Calculated properties

At the DFT (PBEsol) level, ordered MgGe₀.₅Si₀.₅N₂ in Pc, no. 7 shows a volume of 11 Å³/atom.
According to DFT (PBEsol), K2PdC2 in P-3m1 has a calculated smallest direct gap of 1.351 eV. Experimentally, it has a smallest direct gap of 2.55 eV (powder, diffuse reflectance).
According to SevenNet-l3i5 (machine-learned potential), alpha-LiAlO₂ (+2.4% biaxial strain in the (0001) plane, other dimensions held) has an energy relative to the unstrained cell of 13.11 meV/atom and a mean in-plane stress, positive in tension of 10.02 GPa.
According to PW91, RuNbO4 in Cmmm has a magnetic moment of 0.2 μB/atom.
At the DFT (PBEsol) level, RbCeOSe in Pmm2 (+3.6% biaxial strain in the (001) plane, other dimensions held) shows a density of states within about 0.2 eV of the Fermi level of 1.603 states/eV per atom, a mean Fermi velocity of 0.427 10⁵ m/s, a spin polarisation near the Fermi level of 96.77 %, a largest spin moment on one atom of 0.757 μB, an energy relative to the unstrained cell of 19.07 meV/atom and a mean in-plane stress, positive in tension of 2.539 GPa.
At the HSE06@PBE level, a two-dimensional crystal of ordered H₂Mg₀.₅Cd₀.₅O₂ (+1% biaxial strain in its plane) shows an ionization potential of 5.6 eV.
According to DFT (PBEsol), CoNiSi₂ in P2₁, no. 4 (-1.2% uniaxial strain along [100]) has a density of states within about 0.2 eV of the Fermi level of 0.399 states/eV per atom, an energy relative to the unstrained cell of 1.244 meV/atom and a uniaxial stress, positive in tension of -3.063 GPa.
According to MACE-MPA-0 (machine-learned potential), HfMoTi₂O₈ in C2/m, no. 12 has a volume of 12 Å³/atom.
At the HSE03 level, AlGaO₃ in Pnma, no. 62 shows a calculated smallest direct gap of 4.324 eV. In the lab, AlGaO3 (alloy, R-3c) shows a band gap of 6.45 eV (film, XPS energy-loss onset).
At the MACE-MPA-0 (machine-learned potential) level, SrAl₂SnO₆ in P-3m1, no. 164 shows a shear modulus (Hill average) of 44.99 GPa, a Young's modulus (Hill average) of 122.5 GPa, an elastic constant C11 of 164.8 GPa, an elastic constant C12 of 115.0 GPa, an elastic constant C13 of 140.0 GPa and an elastic constant C33 of 273.2 GPa.
At the DFT (r2SCAN) level, ordered Cs₀.₅Rb₀.₅SrCl₃ in Amm2, no. 38 (-1% biaxial strain in the (001) plane) shows a lattice constant a of 10.71 Å, a lattice constant b of 4.285 Å, a lattice constant c of 14.44 Å, a density of 3.039 g/cm³, a mean distance to the nearest neighbour of 2.977 Å and a shortest distance from Sr to its first shell of neighbours of 2.846 Å.
According to r2SCAN+D4, BiSb₃Te₆ in Pm, no. 6 (-1% uniaxial strain along [010]) (remark: doubtful: the gap is so narrow that the bands may be crossed or inverted) has a calculated smallest direct gap of 0.092 eV. When unstrained BiSb3Te6 (alloy, R-3m) is measured, the band gap is 0.17 eV (FTIR absorption edge).
At the DFT (r2SCAN) level, TiWO5 in Pmm2 (+0.8% uniaxial strain along [010]) shows a volume of 13 Å³/atom.
At the rev-vdW-DF2 level, InBN₂ in P3m1, no. 156 shows a formation energy of 0.5 eV/atom.
At the DFT (PBEsol) level, LuInO2Se in P2/m (at 10 GPa) shows a volume of 16 Å³/atom.
At the DFT (PBE) level, ordered Sc₀.₅In₀.₅N in P4/mmm, no. 123 shows a volume of 12 Å³/atom.
According to DFT (PBE), TaNb₂N₃ in I4/mmm, no. 139 has a lattice constant a of 3.126 Å, a lattice constant c of 13.28 Å, a density of 10.46 g/cm³ and a mean distance to the nearest neighbour of 2.177 Å.
At the PBE+SOC level, TiTa in Pm-3m, no. 221 shows a density of states within about 0.2 eV of the Fermi level of 1.878 states/eV per atom and a mean Fermi velocity of 3.708 10⁵ m/s.
At the rev-vdW-DF2 level, ordered GeS₀.₅Se₀.₂₅Te₀.₂₅ in Pm, no. 6 (+2% biaxial strain in the (001) plane, other dimensions held) shows an electron effective mass of 0.25 m_e.
At the DFT (PBE) level, CaTiO₃ in Amm2, no. 38 (remark: without LO-TO splitting) shows a highest zone-center phonon of 623 cm-1.
At the WC level, Ag in R-3m, no. 166 shows a density of states within about 0.2 eV of the Fermi level of 0.278 states/eV per atom and a mean Fermi velocity of 12.92 10⁵ m/s.
According to PET-OMat-S (machine-learned potential), Sc₄AlBN₆ in P3m1, no. 156 has a volume of 13 Å³/atom.
According to DFT (PBE), ZrNbN₂ in P4/mmm, no. 123 (+1.5% uniaxial strain along [100], other dimensions held) has a density of states within about 0.2 eV of the Fermi level of 0.473 states/eV per atom, an energy relative to the unstrained cell of 3.409 meV/atom and a uniaxial stress, positive in tension of 6.515 GPa.
According to DFT-LDA, a two-dimensional crystal of Ga₂BiSb₃Te₉ (on the lattice of InGa2Sb3Te9) (remark: doubtful) has an electron affinity of 5.0 eV.